formula & symmetry & functional & volume [Å³ per atom] & expt. \\
\hline
CoB & Cmcm & SevenNet-l3i5 (machine-learned potential) & 7.8 & CoB (Pnma): volume 7.86 Å³/atom (diffraction) \\
Sc$_4$FeCoSi$_2$Ge$_2$ & Cm & LDA & 15.6 & - \\
MgSb$_2$F$_8$ & C2/m & r2SCAN+D3(BJ) & 14.1 & - \\
HfTiGe & Fmmm & PET-OMat-S (machine-learned potential) & 17.7 & - \\